Computed values

With HSEsol, we obtain for Ta2Co3Cu (R-3m) (remark: doubtful: the cells may be in different spin or electronic states, so their differences needn't come from the stated change) a D(E) averaged from about 0.2 eV below to about 0.2 eV above EF of 0.351 states/eV per atom.
Calculations on C2GeMo4Sb (P-6m2) with LAK yield a D(E) averaged from about 0.2 eV below to about 0.2 eV above EF of 0.493 states/eV per atom.
With HISS, we obtain for Co3Fe (R-3m) a D(E) averaged from about 0.2 eV below to about 0.2 eV above EF of 0.139 states/eV per atom, a spin polarisation in the vicinity of the Fermi level of 45.38 % and a largest on-site spin moment of 3.338 μ_B.
Calculations on Al3Ti2W (Cmmm) with r²SCAN yield a D(E) averaged from about 0.2 eV below to about 0.2 eV above EF of 0.654 states/eV per atom, a Drude ħω_p (rms average over x, y and z) of 4.522 eV and a ρ0λ averaged over transport directions of 11.14 10⁻¹⁶ Ω m².
Calculations on Hf2TaSe2Te4 (P3m1) with HSE06 yield a D(E) averaged from about 0.2 eV below to about 0.2 eV above EF of 0.321 states/eV per atom.
With HSE06, we obtain for CNbSiTi (P-3m1) a D(E) averaged from about 0.2 eV below to about 0.2 eV above EF of 0.297 states/eV per atom.
With PBEsol+SOC, we obtain for CrCuNb2 (Fm-3m) a D(E) averaged from about 0.2 eV below to about 0.2 eV above EF of 0.875 states/eV per atom.
With rev-vdW-DF2, we obtain for BaBi2Hf (R-3m) a D(E) averaged from about 0.2 eV below to about 0.2 eV above EF of 0.232 states/eV per atom, a mean carrier speed at the Fermi energy of 5.952 10⁵ m/s, a GH of 24.23 GPa, a Hill Young's modulus EH of 61.72 GPa, a c11 of 74.38 GPa and a c12 of 22.57 GPa.
With mBEEF, we obtain for TiPtPd2 (P4/mmm) (on the lattice of HfPtPd2) a D(E) averaged from about 0.2 eV below to about 0.2 eV above EF of 0.332 states/eV per atom and a mean carrier speed at the Fermi energy of 2.692 10⁵ m/s.
Calculations on Zr3SiSe (Cmcm) with LDA yield a D(E) averaged from about 0.2 eV below to about 0.2 eV above EF of 0.617 states/eV per atom.
With TPSS, we obtain for AlB2-type Si2Y (+1.6% uniaxial strain along [0001], other dimensions held) a D(E) averaged from about 0.2 eV below to about 0.2 eV above EF of 0.570 states/eV per atom and a mean carrier speed at the Fermi energy of 7.173 10⁵ m/s.
Calculations on NbNi2Zn3 (P4/mmm) with r²SCAN yield a D(E) averaged from about 0.2 eV below to about 0.2 eV above EF of 0.482 states/eV per atom, a Drude ħω_p (rms average over x, y and z) of 5.207 eV, an ab-plane unscreened plasma frequency of 5.468 eV, a c-axis Drude plasma frequency of 4.644 eV, a ρ0λ averaged over transport directions of 10.27 10⁻¹⁶ Ω m² and an in-plane ρλ product of 8.997 10⁻¹⁶ Ω m².
With HISS, we obtain for Rh3Ru (Pm-3m) a D(E) averaged from about 0.2 eV below to about 0.2 eV above EF of 0.779 states/eV per atom and a mean carrier speed at the Fermi energy of 7.057 10⁵ m/s.
With MS-PBEl, we obtain for MnSnS4 (P2/m) (+1.5% shear strain between [010] and [001]) a D(E) averaged from about 0.2 eV below to about 0.2 eV above EF of 0.052 states/eV per atom, a spin polarisation in the vicinity of the Fermi level of 24.18 % and a largest on-site spin moment of 3.092 μ_B.
Calculations on CuInSn (F-43m) with vdW-DF3-opt1 yield a D(E) averaged from about 0.2 eV below to about 0.2 eV above EF of 0.376 states/eV per atom and a mean carrier speed at the Fermi energy of 11.69 10⁵ m/s.
Calculations on B19 AuTi (Pmma) (+1.5% biaxial strain in the (001) plane) with rVV10 yield a D(E) averaged from about 0.2 eV below to about 0.2 eV above EF of 0.968 states/eV per atom, a mean carrier speed at the Fermi energy of 2.877 10⁵ m/s, a spin polarisation in the vicinity of the Fermi level of 20.70 %, a largest on-site spin moment of 0.698 μ_B, a strain energy Es of 3.988 meV atom⁻¹ and an average in-plane normal stress (+ tensile, − compressive) of 2.553 GPa. In the lab, AuTi (Pmma) shows an ordered moment of 0.15 μB (for Ti, at 2 K, by neutron diffraction, on a polycrystal).
With LDA, we obtain for N4Nb2TaTi (P4mm) (on the lattice of HfTaNb2N4) a D(E) averaged from about 0.2 eV below to about 0.2 eV above EF of 0.468 states/eV per atom.
With HSE06, we obtain for Ta2VW3 (P4/mmm) a D(E) averaged from about 0.2 eV below to about 0.2 eV above EF of 0.647 states/eV per atom.
With HSE06, we obtain for Al2NbRu3 (Cmmm) a D(E) averaged from about 0.2 eV below to about 0.2 eV above EF of 0.209 states/eV per atom.
Calculations on AuPdSb2 (P-3m1) with LDA yield a D(E) averaged from about 0.2 eV below to about 0.2 eV above EF of 0.404 states/eV per atom and a mean carrier speed at the Fermi energy of 7.311 10⁵ m/s.
Calculations on Hf2V3Mn (R-3m) with GGA-PBEsol yield a D(E) averaged from about 0.2 eV below to about 0.2 eV above EF of 1.225 states/eV per atom, a GH of 46.99 GPa, a Hill Young's modulus EH of 129.5 GPa, a c11 of 236.3 GPa, a c12 of 136.6 GPa and a c13 of 149.0 GPa.
Calculations on LaTi3 (Cmmm) with GGA-PBEsol yield a D(E) averaged from about 0.2 eV below to about 0.2 eV above EF of 1.358 states/eV per atom, a GH of 34.16 GPa, a Hill Young's modulus EH of 89.42 GPa, a Drude ħω_p (rms average over x, y and z) of 4.110 eV, a ρ0λ averaged over transport directions of 9.201 10⁻¹⁶ Ω m² and a VRH Poisson's ratio of 0.309.
Calculations on CGaV2 MAX phase (+1.5% biaxial strain in the (0001) plane) with r²SCAN yield a D(E) averaged from about 0.2 eV below to about 0.2 eV above EF of 0.562 states/eV per atom, a strain energy Es of 5.172 meV atom⁻¹ and an average in-plane normal stress (+ tensile, − compressive) of 4.723 GPa.
Calculations on AuPdSi2Sr (I-4m2) (+2.4% uniaxial strain along [110]) with HSE06 yield a D(E) averaged from about 0.2 eV below to about 0.2 eV above EF of 0.337 states/eV per atom.